Calculations on ordered RbCl0.5Br0.5 [P4/mmm] with HSE06@PBE yield a theoretical band gap of 5.6 eV.

Calculations on ordered Mg0.25Zn0.75O [Pm-3m] with rev-vdW-DF2 yield a theoretical largest gap near EF of 1.145 eV and a theoretical E_LUMO − E_HOMO of 1.145 eV. As measured, Mg0.25Zn0.75O (alloy, wurtzite, P63mc) has a band gap of 3.8 eV (film, 300 K, optical absorption).

With WC, we obtain for the (11-20) surface plane of tantalum phosphide (TaP) [P-6m2] (film thickness 9.9 Å) (remark: doubtful) an E_vac − EF of 4.2 eV.

Calculations on TiSn3Se8 [P2/m] with PBE+D3(BJ) yield an a of 5.835 Å, a unit-cell edge length b of 7.595 Å, a lattice constant c of 6.594 Å, a theoretical density of 5.886 g cm⁻³, a mean nearest-neighbour distance of 2.645 Å and a lattice angle β of the conventional cell of 90.47 degrees.

Calculations on an isolated sheet of gold(I) bromide (AuBr) with WC yield an ionization potential of 5.2 eV.

Calculations on a Bi substitutional on Te in TaMoSe3Te [P3m1] (1/4 substitution) with LDA (remark: doubtful: it includes the strain energy of another functional's geometry) yield a substitutional energy of 0.5 eV.

Calculations on a Se substitutional on S in a sheet of zirconium disulfide (ZrS2) (1/24 substitution) with PBEsol yield an a of 3.637 Å, a distance between the outermost atomic planes of 3.098 Å, a mean dopant–neighbour distance over the 3 closest atoms of 2.684 Å and a per-atom area change ΔA/A0 of 0.231 %.

With PBEsol, we obtain for neutral antisite Ga on the Al sublattice (site 2 of 2) in ordered In0.4Ga0.2Al0.4As [Cm] (30-atom simulation cell) a mean outward NN displacement Δr around the defect of -0.001 Å and a displacement d_max of the most displaced host atom of 0.004 Å.

With SevenNet-l3i5 (machine-learned potential), we obtain for TaMoIr2Si2 [Pmc2_1] a ΔEf of -0.7 eV/atom.

Calculations on the (100) surface of CsCNO [Pnma] (3.9 Å film) with PBEsol yield a surface formation energy of 0.1 J/m^2.

With PET-OMat-S+D3(BJ) (machine-learned potential), we obtain for ordered In0.5Ga0.5Se0.5Te0.5 [R3m] a compression modulus of 26 GPa.

With PBE+rVV10L, we obtain for the (010) TiPtSi2 surface [Pmn2_1] (film thickness 5.5 Å) (remark: doubtful: it includes the strain energy of another functional's geometry) a surface formation energy of 1.9 J/m^2.

With PBEsol, we obtain for ordered CsBr0.25Cl0.75 [Im-3m] an atomic volume of 35 Å³ per atom.

Calculations on MnFe6 [C2/m] with PBEsol (remark: doubtful) yield an a of 8.037 Å, a unit-cell edge length b of 2.423 Å, a lattice constant c of 7.272 Å, a theoretical density of 9.191 g cm⁻³, a mean nearest-neighbour distance of 2.413 Å and a lattice angle β of the conventional cell of 95.76 degrees.

With PBE+D3, we obtain for the (111) surface plane of copper (Cu) (film thickness 16.5 Å) an E_vac − EF of 4.8 eV. Experiment gives it a work function of 4.89 eV (fcc, single crystal, (111) face).

With r²SCAN, we obtain for the (11-20) surface of SnSi4C3Ge2 [R3m] (3.5 Å film) a theoretical band gap of 0.7 eV.

Calculations on ordered PbS0.8Se0.2 [R-3m] with PBEsol yield an a of 4.202 Å, a lattice constant c of 51.44 Å, a theoretical density of 7.874 g cm⁻³, a mean nearest-neighbour distance of 2.963 Å and a shortest interatomic distance d_min of 2.953 Å.

Calculations on neutral antisite C on the Ge sublattice in GeSi5C6 [P3m1] (48-atom simulation cell) with PBE yield a mean outward NN displacement Δr around the defect of -0.266 Å and a displacement d_max of the most displaced host atom of 0.287 Å.

With optB88-vdW, we obtain for the (0001) A-type yttrium oxide surface (film thickness 5.8 Å) an ionization potential of 6.4 eV.

With LDA, we obtain for a Sb substitutional on Sn (site 3 of 4) in Pd4AuAgSn4 [Pm] (25% Sb-doped) a DOS near EF (about ±0.4 eV) of 0.313 states/eV per atom.

Calculations on CdSn5O6 [Pm] with PBE+D3(BJ) yield a mean interlayer distance of 4.690 Å.

Calculations on a Ga substitutional on Si in a sheet of Si2CO2 (1/8 substitution) with PBE+D3(BJ) (remark: doubtful) yield a total spin moment ms of the cell of 0.286 μB and a maximum atom-resolved spin moment of 0.055 μB.

With PBE, we obtain for an In substitutional on Pb in PbSiC2 [P-4m2] (1/8 substitution) (remark: doubtful: it includes the strain energy of another functional's geometry) a substitutional energy of -0.6 eV.

With PBEsol, we obtain for ordered Ga0.2Al0.8As0.6Sb0.4 [R3m] a shear modulus (VRH average) of 33.05 GPa, a VRH-averaged elastic modulus E of 84.14 GPa, a C11 of 109.9 GPa, a C12 of 39.87 GPa, a C13 of 33.07 GPa and a C33 of 123.5 GPa.